compound	space group	system	theory	remark	result	observed
Ag2Se4SnSr	I-42m	-	WC	-	D(E) averaged from about 0.2 eV below to about 0.2 eV above EF 0.061 states/eV per atom	-
GeNi3PtSi	P-6m2	at the lattice parameters of CoNi3SiGe	HSE06	-	D(E) averaged from about 0.2 eV below to about 0.2 eV above EF 0.308 states/eV per atom	-
PdNb2Te6	C2/m	-4.5% uniaxial strain along [010], other dimensions held	vdW-DF-cx	-	D(E) averaged from about 0.2 eV below to about 0.2 eV above EF 0.241 states/eV per atom	-
Mn2Fe5Ni	P4mm	-	PBEsol	-	D(E) averaged from about 0.2 eV below to about 0.2 eV above EF 1.141 states/eV per atom; electron spin polarization in an energy window around EF 15.93 %; maximum atom-resolved spin moment 2.628 Bohr magnetons	-
Ti2Rh	I4/mmm	+1.5% uniaxial strain along [001]	MS-PBEl	-	D(E) averaged from about 0.2 eV below to about 0.2 eV above EF 0.434 states/eV per atom; Fermi-surface average of vF 4.306 10⁵ m/s; strain energy per atom 1.673 meV per atom; tension-positive uniaxial stress 2.678 GPa	-
FeHf2N	P6_3/mmc	-	LDA	-	D(E) averaged from about 0.2 eV below to about 0.2 eV above EF 0.491 states/eV per atom; electron spin polarization in an energy window around EF -4.27 %; maximum atom-resolved spin moment 0.636 Bohr magnetons; spin-orbit-induced magnetic anisotropy energy (positive for an easy axis) 0.033 meV per atom; MAE per unit volume (positive for easy-axis anisotropy) 0.394 MJ/m³; orbital magnetic moment of the most magnetic element 0.005 Bohr magnetons	-
AgAuNi8	P2/m	-	PBEsol+SOC	-	D(E) averaged from about 0.2 eV below to about 0.2 eV above EF 1.571 states/eV per atom; maximum atom-resolved spin moment 0.664 Bohr magnetons; largest magnitude of the atomic orbital moment μL 0.055 Bohr magnetons	-
In3ScZr2	Cmmm	under biaxial strain of -1.2% in the (010) plane	PBEsol	-	D(E) averaged from about 0.2 eV below to about 0.2 eV above EF 0.779 states/eV per atom; strain energy per atom 3.088 meV per atom; mean in-plane stress (negative in compression) -1.909 GPa	-
CoCr8	I4/mmm	under biaxial strain of +4.5% in the (001) plane	r²SCAN	doubtful	D(E) averaged from about 0.2 eV below to about 0.2 eV above EF 0.785 states/eV per atom; electron spin polarization in an energy window around EF 12.16 %; maximum atom-resolved spin moment 1.649 Bohr magnetons; strain energy per atom 55.00 meV per atom; mean in-plane stress (negative in compression) 14.89 GPa	-
MnGe	Pm-3m	on the lattice of MnSi	SCAN	-	D(E) averaged from about 0.2 eV below to about 0.2 eV above EF 0.795 states/eV per atom; Fermi-surface average of vF 3.375 10⁵ m/s; electron spin polarization in an energy window around EF -77.21 %; maximum atom-resolved spin moment 0.876 Bohr magnetons	MnGe (P213): ordered moment = 1.81 μB (for Mn, in a model of a helix of constant moment, at 1.8 K, by neutron diffraction, on a powder)
ZrPb	Cmcm	-	LDA	-	D(E) averaged from about 0.2 eV below to about 0.2 eV above EF 0.596 states/eV per atom; Fermi-surface average of vF 3.045 10⁵ m/s	-
MnP-type AsMo	Pnma	ε_[010] = -0.75%, uniaxial	HSE06	-	D(E) averaged from about 0.2 eV below to about 0.2 eV above EF 0.345 states/eV per atom; strain energy per atom 0.671 meV per atom; tension-positive uniaxial stress -1.642 GPa	-
Au4MnTe4	I-42m	-	SCAN	-	D(E) averaged from about 0.2 eV below to about 0.2 eV above EF 0.415 states/eV per atom; electron spin polarization in an energy window around EF 19.09 %; maximum atom-resolved spin moment 4.240 Bohr magnetons	-
Au2Nb	P6/mmm	under biaxial strain of +3% in the (0001) plane	HSE06	doubtful	D(E) averaged from about 0.2 eV below to about 0.2 eV above EF 0.200 states/eV per atom; Fermi-surface average of vF 8.082 10⁵ m/s	-
C3Ge2Si4Sn	Imm2	-	LAK	-	D(E) averaged from about 0.2 eV below to about 0.2 eV above EF 0.135 states/eV per atom	-
CoPd2Si4Ti2	P-3m1	ε_[11-20] = +1.6%, uniaxial	LDA (VWN)	-	D(E) averaged from about 0.2 eV below to about 0.2 eV above EF 0.597 states/eV per atom	-